Formula	Symmetry	Method	Remark	Highest optical phonon frequency at Γ [1/cm]	experiment
tetragonal CaRhGa₃	I4mm	PET-OMat-S (machine-learned potential)	without LO-TO splitting	223	-
monoclinic Mg₅VO₆	C2/m	DFT-PBEsol	without LO-TO splitting	559	-
tetragonal Sr₂CaBN₃	P4/mmm	DFT-PBEsol	without LO-TO splitting	1684	-
Nb4VGe3	I4/mcm	PET-MAD-S 1.6 (machine-learned potential)	without LO-TO splitting	318	-
trigonal CoPt₂Ni₂Si₄	P3m1	DFT-PBEsol	without LO-TO splitting	428	-
ZrNiSi	P4/nmm	DFT-PBEsol	without LO-TO splitting	383	-
monoclinic SrLa₂SnO₆	P2₁/c	MACE-MPA-0 (machine-learned potential)	without LO-TO splitting	588	-
rhombohedral AgCuF₆	R3̄	SevenNet-0+D3(BJ) (machine-learned potential)	without LO-TO splitting	397	-
cubic Mg₂YAg	F4̄3m	DFT-PBEsol	without LO-TO splitting	249	-
monoclinic CaV₂O₆	C2/c	DFT-PBEsol	without LO-TO splitting	972	CaV2O6 (C2/m): highest zone-centre phonon = 958 cm⁻¹ (powder, Raman spectroscopy)
triclinic SrCl₄	P1̄	MACE-MPA-0 (machine-learned potential)	without LO-TO splitting	387	-
hexagonal Y₂CS	P6₃/mmc	SevenNet-0 (machine-learned potential)	without LO-TO splitting	382	-